Computed values

A neutral hydrogen interstitial in trigonal ordered Ga0.5Al0.5N (P3m1) (36-atom supercell) was studied in PBEsol, where its maximum displacement of a host atom from its unrelaxed position equals 0.480 Å.
P substituting for As in cubic BAs (F-43m) (1 in 27) was studied in optB88-vdW (remark: doubtful: it includes the strain energy of another functional's geometry), where its substitutional energy equals -0.77 eV.
The (11-20) surface of Mg2SSe (R-3m) (9.4 Å film) was studied in r²SCAN, where its electron affinity χ equals 3.41 eV.
Within HSE06@PBE, an ultrathin sheet of orthorhombic ordered W0.5Mo0.5O3 (Pmc2_1) (3L) is found to have a theoretical energy band gap of 1.82 eV.
Al substituting for Sn (site 1 of 2) in HfSn3O8 (Cmmm) (1 in 6) was studied in r²SCAN (remark: doubtful: the moment doesn't fit the electron count, so bands are partly filled on this k-mesh), where its theoretical widest gap in the density of states around E_F equals 2.779 eV and its theoretical ε(lowest unoccupied) − ε(highest occupied) equals 0.000 eV.
The (001) surface of pyrite-type OsS2 (Pa-3) (11.3 Å film) was studied in PBE, where its surface formation energy equals 1.33 J/m².
A neutral Ga-on-Se antisite (3-fold site) in GaTa4Se8 (F-43m) (26-atom cell, from the pure elements) was studied in r²SCAN, where its E_f equals 2.91 eV.
Within PET-OMat-S (machine-learned potential), tetragonal MgZnHf4N6I2 (I4/mmm) is found to have a G_VRH of 57.16 GPa, an isotropic Young's modulus in the Voigt–Reuss–Hill (VRH) scheme of 146.6 GPa, a highest phonon frequency at q = 0 for the cell used in the calculation of 690.0 1/cm, an excess enthalpy over a mechanical mixture of P4/mmm MgHf2N3I and P4/mmm ZnHf2N3I of -1.476 meV per atom, a Voigt-Reuss-Hill Poisson ratio ν_VRH of 0.282 and a v_L (polycrystal) of 4.593 km s⁻¹.
Within PBEsol, the (001) face of B1 PbS (8.9 Å thin film) is found to have an electron affinity χ of 3.56 eV. Measurements on PbS (Fm-3m) find an electron affinity of 4.6 eV (300 K).
Within PBE+D3(BJ), rhombohedral GaS (R-3m) is found to have a mean atomic volume of 21.5 Å³ per atom. In experiments on GaS (P63/mmc), the volume is 21.57 Å³/atom (diffraction).
Within r²SCAN, fcc Pd (remark: doubtful) is found to have a mean density of states in a window of roughly ±0.4 eV centred on E_F of 1.593 states/eV per atom.
A neutral V-on-Nb antisite in TaNb2VO10 (P-4) (28-atom cell, from the pure elements) was studied in TPSS (remark: doubtful: it includes the strain energy of another functional's geometry), where its E_f equals 1.91 eV.
Within HSE06, HfSiO4 (I41/amd) is found to have a theoretical energy band gap of 7.20 eV. In the lab, HfSiO4 (amorphous) shows a band gap of 6.0 eV.
Within PBEsol, NbRu2Al (Fm-3m) (remark: doubtful: it includes the strain energy of another functional's geometry) is found to have an E_f of -0.63 eV/atom.
monoclinic Ga2Al2NAs2P (Pm) was studied in PET-MAD-S 1.6 (machine-learned potential), where its E_f equals -0.42 eV/atom.
The (110) face of chalcopyrite AgInSe2 (I-42d) (10.9 Å thin film) was studied in LAK, where its theoretical energy band gap equals 1.40 eV. In the lab, bulk AgInSe2 (chalcopyrite, I-42d) shows a band gap of 1.24 eV.
Within PBEsol, an oxygen-on-nitrogen substitution (next to 3 In and 3 Y) in trigonal YInN2 (P-3m1) (16.7% O doping) (remark: doubtful) is found to have a theoretical widest gap in the density of states around E_F of 0.456 eV.
Within r²SCAN, monoclinic CsRb3Ga4S8 (C2) is found to have a mean Cs–neighbor distance (8 nearest neighbors) of 3.654 Å and a mean Rb–neighbor distance (8 nearest neighbors) of 3.620 Å.
Within PBE, a (100) slab of RuCoGeSi (film thickness ~14 Å, plane indexed on the ordered lattice, Pb replacing the outermost Ge atoms) is found to have a mean density of states in a window of roughly ±0.2 eV centred on E_F of 0.571 states/eV per atom, an electron spin polarization in an energy window around E_F of -6.68 % and a largest atomic spin magnetic moment of 0.636 Bohr magnetons.
Within LDA, an ultrathin sheet of Pb2Ge6S3Se5 (remark: doubtful: the k-points may have missed a band edge, or a crossing of bands) is found to have a theoretical energy band gap of 0.97 eV.
Within r²SCAN, the (010) face of monoclinic Ti3CrCN3 (Cm) (7.5 Å thin film) (remark: doubtful: it includes the strain energy of another functional's geometry) is found to have a surface formation energy of 3.19 J/m².
The (110) face of tetragonal Sc3InAlN5 (I4mm) (4.5 Å thin film) was studied in PBE, where its IP equals 3.81 eV.
Within PBE+D3, an ultrathin sheet of monoclinic ordered Bi2S1.5Te1.5 (C2/m) (2L) is found to have an IP of 5.09 eV.
The (110) face of double perovskite Ba2ZnMoO6 (5.8 Å thin film) was studied in r²SCAN, where its electron affinity χ equals 3.10 eV.
Within PBEsol, the (11-20) face of hcp Y (P6_3/mmc) (9.0 Å thin film) is found to have a mean nearest-neighbour (NN) spacing of 3.415 Å, an extent of the slab's atomic coordinates along the surface normal of 6.987 Å and a minimum interatomic distance of 3.410 Å.
Within AM05, the (010) face of monoclinic ordered Si0.5Sn0.5 (Cm) (H-terminated 6.3 Å slab) is found to have an IP of 4.54 eV.
Within LDA, a bismuth-on-lead substitution in rhombohedral PbSiGe2 (R3m) (sublattice concentration 1/7) is found to have a mean density of states in a window of roughly ±0.4 eV centred on E_F of 0.158 states/eV per atom.
A chlorine-on-sulfur substitution in a sheet of SnS2 (sublattice concentration 1/24) was studied in PBE, where its cell parameter a equals 3.706 Å, its geometric thickness (center to center of the outermost atoms) equals 3.097 Å, its average distance from the impurity site to the 3 nearest atoms equals 2.801 Å and its areal strain based on area per atom equals 0.642 %.
The (010) face of orthorhombic Ti9Se2 (Pbam) (7.7 Å thin film) was studied in PBEsol, where its work function φ equals 3.87 eV.
An antimony-on-zirconium substitution (site 1 of 4) in rhombohedral ZrSiC2 (R3m) (25% Sb doping) was studied in PBE (remark: doubtful), where its net magnetic moment of the simulation cell (spin only) equals 0.152 Bohr magnetons and its largest atomic spin magnetic moment equals 0.086 Bohr magnetons.
Within PBE, orthorhombic SnBi2Se3 (Immm) is found to have a cell parameter a of 4.695 Å, a lattice constant b of 6.115 Å, a lattice constant c of 11.86 Å, a ρ of 7.546 g/cm^3, a mean nearest-neighbour (NN) spacing of 3.057 Å and a mean Se–neighbor distance (6 nearest neighbors) of 3.065 Å.
A neutral Si vacancy (site 4 of 10) in Ge2Si5 (P1) (28-atom cell, Si-rich) was studied in PBEsol, where its E_f equals 2.73 eV.